Calculations on Sc2Au2CdCu (space group I4/mmm) with DFT-r2SCAN yield a cell volume per atom of 18.1 Å³/atom.

Calculations on Na2BeGeSe3S (space group P1) with PET-MAD-S 1.6 (machine-learned potential) yield a cell volume per atom of 23.2 Å³/atom.

Calculations on In₃Ga₃SeS₂Te₃ (space group P1, triclinic) with HSE06+D3(BJ) yield a cell volume per atom of 25.5 Å³/atom.

Calculations on NaRb₂TlF₆ (space group R3̄, rhombohedral) (-0.75% isotropic strain within the (0001) plane) with PET-OMAD-S (machine-learned potential) yield a cell volume per atom of 17.1 Å³/atom.

Calculations on Mg4P6N12S (space group I-43m) with Hartree-Fock yield a cell volume per atom of 12.3 Å³/atom. In experiments on it, the volume is 12.37 Å³/atom (diffraction).

Calculations on BaCuBSe₃ (space group C2/m, monoclinic) (at 6 gigapascals) with DFT-PBEsol yield a cell volume per atom of 20.5 Å³/atom.

Calculations on NbZrCN (space group R3m) with DFT-HSE06 yield a cell volume per atom of 11.5 Å³/atom.

With SevenNet-0 (machine-learned potential), we obtain for InSn (space group P4/mmm, tetragonal) (-2% [100] uniaxial strain) a cell volume per atom of 27.6 Å³/atom.

Calculations on tungsten triselenide (WSe₃) (space group Im3̄, cubic) with DFT-HSE06 yield a cell volume per atom of 21.8 Å³/atom.

With DFT-r2SCAN, we obtain for iron digermanide (FeGe₂) (space group I4/mcm, tetragonal) (+1.6% isotropic strain within the (110) plane) a cell volume per atom of 14.8 Å³/atom.

With rSCAN, we obtain for BaCuAs (space group P6̄m2, hexagonal) a cell volume per atom of 25.1 Å³/atom.

With DFT (LDA), we obtain for RuTiAl (space group I4mm) (remark: doubtful) a cell volume per atom of 14.2 Å³/atom.